Computed values

A random alloy of Cu3V1.5As0.5O8 (P-1) was studied in r²SCAN, where its volume equals 11.9 Å³ per atom.
Within r²SCAN, a random alloy of V3Si0.25Ir0.75 (Pm-3n) is found to have a volume of 13.3 Å³ per atom.
A random alloy of MnPt0.5Ir0.5 (P4/mmm) was studied in r²SCAN, where its volume equals 14.2 Å³ per atom.
Within r²SCAN, BaPtF6 (R-3m) is found to have a volume of 14.7 Å³ per atom.
Na2OsO4 (P-62m) was studied in r²SCAN, where its volume equals 11.7 Å³ per atom.
Within r²SCAN+U, Mg7NiO8 (P4/mmm) is found to have a volume of 9.3 Å³ per atom.
Na2H4TeO6 (C2/c) was studied in r²SCAN+rVV10, where its volume equals 10.1 Å³ per atom.
A random alloy of Mg0.875Zn0.125SiN2 (Pna21) was studied in r²SCAN, where its volume equals 10.6 Å³ per atom.
Experiment gives Zr3Hg (Pm-3n) a volume of 21.48 Å³/atom (diffraction). Within r²SCAN, Cr3Si-type Zr3Hg is found to have a volume of 21.8 Å³ per atom.
Within r²SCAN+rVV10, TiSnSe4 (C2/m) is found to have a volume of 24.4 Å³ per atom.
A random alloy of ZnGeAs0.75P1.25 (I-42d) was studied in r²SCAN, where its volume equals 20.8 Å³ per atom.
A random alloy of Nb0.75Ta0.25FeP (Pnma) was studied in r²SCAN, where its volume equals 12.5 Å³ per atom.